MS2 predicts that orthorhombic CoPtAl₂ (space group Imm2) (remark: doubtful: the average over energy may be far from the value at the Fermi level itself, and can even change the other way) has an average DOS within approximately ±0.4 eV of the Fermi level of 0.363 states/eV per atom.
LDA predicts that Al2TeSe (space group R3m) has a direction-averaged hole mass mh (harmonic mean) of 0.291 m_0.
GGA-PBE predicts that hexagonal CoCuSn₂ (space group P6̄m2) has an average DOS within approximately ±0.2 eV of the Fermi level of 0.773 states/eV per atom.
GGA-PBE predicts that GaN ((0001) plane strained biaxially by +1%) has a calculated direct gap Eg,dir of 1.609 eV. Measurements on unstrained GaN (wurtzite, P63mc) find a band gap of 3.4 eV (at Γ).
PBE0@PBE predicts that zinc blende AlN has a calculated Eg of 5.2 eV. Experiment gives it a band gap of 5.4 eV (zincblende, 0 K).
PET-MAD-S 1.6 (machine-learned potential) predicts that tetragonal Ca₄SnBi (space group P4mm) has a Hill-averaged shear modulus GH of 20.90 GPa, a polycrystalline Young's modulus (Hill) of 50.79 GPa, an elastic tensor component C11 of 53.37 GPa, an elastic tensor component C12 of 8.51 GPa, an elastic tensor component C13 of 19.11 GPa and an elastic tensor component C33 of 75.07 GPa.
SevenNet-l3i5 (machine-learned potential) gives cubic CdHgV₄O₈ (space group F4̄3m) (remark: not the ground state) a Hill-averaged shear modulus GH of 25.97 GPa, a polycrystalline Young's modulus (Hill) of 73.78 GPa, an elastic tensor component C11 of 167.1 GPa, an elastic tensor component C12 of 148.2 GPa and an elastic tensor component C44 of 49.75 GPa.
HSE06@PBE predicts that InB2P3 (space group R3) (+1% biaxial strain in the (11-20) plane) has a calculated direct gap Eg,dir of 1.262 eV.
r²SCAN gives tetragonal Hf₂ZrSnS₈ (space group I4̄2m) a direction-averaged hole mass mh (harmonic mean) of 0.660 m_0.
HSE gives Te3O5Se4 (space group Amm2) (on the lattice of W3O5Se4) a calculated Eg of 0.0 eV.
PBE+U gives orthorhombic KNiVF₆ (space group Imma) a total magnetic moment per atom of 0.0 μB per atom.
PET-MAD-S 1.6 (machine-learned potential) gives orthorhombic Hf₃ZrO₈ (space group Pmm2) ((100) plane strained biaxially by -1.6%) a V/N of 11 Å³/atom.
rVV10 predicts that monoclinic AlB₃N₄ (space group C2/m) ((001) plane strained biaxially by +1%) has an effective mass of electrons of 0.73 m_0.
GGA-PBE gives trigonal PbGe₂Se₃ (space group P3̄m1) a V/N of 25 Å³/atom.
PET-MAD-S 1.6 (machine-learned potential) predicts that rhombohedral ScGaN₂ (space group R3̄m) has a V/N of 10 Å³/atom.
GGA-PBEsol predicts that CdI2-type VCl₂ (space group P3̄m1) (remark: not the ground state) has a calculated Eg of 1.1 eV.
r²SCAN predicts that Ba2InTaO6 (space group P4/mmm) has a V/N of 14 Å³/atom.
GGA-PBE predicts that BaCl2 (space group P-62m) (-1.5% uniaxial strain along [11-20]) has a calculated Eg of 4.6 eV.
GGA-PBEsol predicts that rhombohedral Zr₃Si₃N₈ (space group R3) has an a-axis lattice constant of 9.181 angstrom, a lattice parameter c of 6.699 angstrom, a density of 4.788 g cm⁻³, a mean distance to the closest neighbouring atom of 1.811 angstrom, a shortest Si nearest-neighbour distance of 1.718 angstrom and a maximum first-shell bond length around silicon of 1.812 angstrom.
r²SCAN gives monoclinic GeSi₇ (space group Pm) a lowest zone-center optical phonon frequency (negative if imaginary) of 90.53 cm⁻¹.
PBE+D3(BJ) gives tetragonal LiAsO₂ (space group P4mm) a calculated direct gap Eg,dir of 1.560 eV.
SevenNet-0 (machine-learned potential) gives rock salt RbCl (space group Fm3̄m) a bulk elastic modulus of 12 GPa. As measured, it has a bulk modulus of 16.16 GPa (rock salt, 300 K, adiabatic, from single-crystal elastic constants, ultrasonic pulse).
MACE-MPA-0 (machine-learned potential) gives ferroelectric LiTaO₃ (space group R3c) (initially R3c) a V/N of 11 Å³/atom. Measurements on it find a volume of 10.57 Å³/atom (293 K, diffraction).
GGA-PBE predicts that orthorhombic GeSiO₄ (space group C222₁) has an E_f of -2.2 eV atom⁻¹.